Simulation summary

We ran r2SCAN+U on Co2F7 (Cm) and found that its calculated direct gap E_g^dir is 1.24 eV. When Cs2AuF5 (C2/m) is calculated with r²SCAN, the volume per atom is 22 Å³/atom. We ran r²SCAN on triclinic LiAs3Se5 (P-1) and found that its volume per atom is 25 Å³/atom. When hexagonal NbBeB (P6_3/mmc) is calculated with GGA-PBEsol, the magnetic moment is 0.0 Bohr magnetons per atom. When rhombohedral Cs3Bi7 (R3) is calculated with GGA-PBE, the volume per atom is 56 Å³/atom. We ran r2SCAN+rVV10 on trigonal Ca2Ge2ICl5 (P-3m1) and found that its volume per atom is 29 Å³/atom. We ran HSEsol on tetragonal AgSi2BP4 (I-42m) and found that its calculated direct gap E_g^dir is 1.59 eV, its crystallographic density D_x is 3.73 g cm⁻³ and its ΔE vs. competing phases is 69 meV per atom. We ran GGA-PBE on hexagonal CrGa2 (P6/mmm) and found that its volume per atom is 15 Å³/atom. When trigonal BaMgMnBi2 (P-3m1) is calculated with r2SCAN with spin-orbit coupling, self-consistent, the self-consistent r2SCAN magnetocrystalline anisotropy constant K is -1.44 MJ/m³ and the magnetocrystalline anisotropy energy per magnetic site in r2SCAN with self-consistent spin-orbit coupling is -1.498 meV. When GdCoGe3 (I4mm) is calculated with r²SCAN, the formation energy per atom is -0.5 eV/atom. We ran r²SCAN on monoclinic TaO2 (P2_1/c) and found that its formation energy per atom is -2.8 eV/atom. We ran r2SCAN+rVV10 on triclinic V4O3(PO4)2 (P-1) and found that its largest atom-resolved magnetic moment is 1.55 μ_B, its μ_0M_s is 0.00 T and its energetic preference for ferromagnetism over the lowest-lying alternative ordering is -1 meV per magnetic atom. When LiMgPS4 (I-4) is calculated with r2SCAN+rVV10, the formation energy per atom is -1.0 eV/atom. When Y2Mn6O9 (C2/m) is calculated with r2SCAN+U, the volume per atom is 12 Å³/atom. We ran r2SCANh on triclinic Fe2OCl4 (P-1) and found that its volume per atom is 26 Å³/atom. We ran r²SCAN on tetragonal Ti2VC3 (I4/mmm) and found that its volume per atom is 10 Å³/atom. When K2TlBiCl6 (Pc) is calculated with HSE, the calculated band gap is 4.8 eV. When FeCl2 (R-3m) is measured, the saturation moment per atom is 1.467 μB (single crystal, in a saturating field, 4.2 K, saturation magnetisation above the metamagnetic transition). We ran r2SCAN+rVV10 on FeCl2 (P-6m2) and found that its magnetic moment is 0.0 Bohr magnetons per atom. When rhombohedral NaHoO2 (R-3m) is calculated with HSE (remark: 4f levels left out), the calculated direct gap E_g^dir is 5.97 eV. When AgBiF9 (P1) is calculated with r²SCAN, the magnetic moment is 0.0 Bohr magnetons per atom. We ran GGA-PBE on triclinic Li4Fe2O7(O2) (P1) and found that its magnetic moment is 0.0 Bohr magnetons per atom. When rhombohedral FeAlF6 (R-3) is calculated with r²SCAN, the crystallographic density D_x is 3.51 g cm⁻³, the ΔE vs. competing phases is 20 meV per atom and the cohesive energy E_c is 4.92 eV/atom. When orthorhombic V2Cl5F (Fdd2) is calculated with r2SCAN+U, the crystallographic density D_x is 2.69 g cm⁻³ and the ΔE vs. competing phases is 20 meV per atom. When cubic Ag3CaMn4O12 (Im-3) is calculated with GGA-PBE, the largest atom-resolved magnetic moment is 2.26 μ_B, the μ_0M_s is 0.52 T, the abs((N_↑ − N_↓)/(N_↑ + N_↓)) at E_F is 17 % and the energetic preference for ferromagnetism over the lowest-lying alternative ordering is 40 meV per magnetic atom. When monoclinic RbCr5Te6Se2 (C2/m) is calculated with r2SCAN, averaged at 300 K, the avg. m_h* is 0.73 m_e. We ran GGA-PBE on tetragonal Hf2NbV6 (I4_1/amd) and found that its calculated band gap is 0.0 eV. When Mg2V3O5 (R3m) is calculated with r2SCAN+U, the magnetic moment is 0.0 Bohr magnetons per atom. When tetragonal PbI2 (I4/mmm) is calculated with GGA-PBE, the magnetic moment is 0.0 Bohr magnetons per atom. When cubic RbFeO2 (Fd-3m) is calculated with r2SCAN+U, the crystallographic density D_x is 3.78 g cm⁻³. When hexagonal PdPtAs (P-62m) is calculated with r²SCAN, the magnetic moment is 0.0 Bohr magnetons per atom. When orthorhombic RbNaSe (Pnma) is calculated with GGA-PBE, the formation energy per atom is -1.1 eV/atom. We ran r²SCAN on rhombohedral Ag3Pd3O8 (R-3m) and found that its volume per atom is 14 Å³/atom.